r2SCAN+rVV10 run on Ca₂AsN₃ (space group C2/m, No. 12) finished: volume = 12.2 Å³ per atom
HSE06 run on LiBN₂H₆ (space group C2, No. 5) finished: volume = 8.5 Å³ per atom
r2SCAN run on CsCoAlO₄ (space group Pna2₁, No. 33) finished: volume = 17.6 Å³ per atom
r2SCAN run on RbLu₂F₇ (space group C2/c, No. 15) finished: volume = 15.8 Å³ per atom
r2SCAN+rVV10 run on MgPdIn (space group I4mm, No. 107) finished: volume = 17.8 Å³ per atom
PBE run on Al₂V₂O(BO₃)₃ (space group P321, No. 150) finished: volume = 11.2 Å³ per atom
r2SCAN run on LuPtSi₂ (space group Immm, No. 71) finished: volume = 17.4 Å³ per atom
HSE06+D3 run on Au₂WSe₄ (space group I4̄2m, No. 121) finished: volume = 24.4 Å³ per atom
r2SCANh run on NaInF₄ (space group I4₁/amd, No. 141) finished: volume = 11.8 Å³ per atom
r2SCAN run on BaHgO₂ (space group P6₃/mmc, No. 194) finished: volume = 23.1 Å³ per atom [experimental value: BaHgO2 (P6322): volume = 20.59 Å³/atom (diffraction)]
r2SCAN+rVV10 run on SrAlON (space group I2₁2₁2₁, No. 24) finished: volume = 13.8 Å³ per atom
r2SCAN+D3 run on AgHgSBr (space group Pmma, No. 51) finished: volume = 26.3 Å³ per atom [experimental value: volume = 26.49 Å³/atom (diffraction)]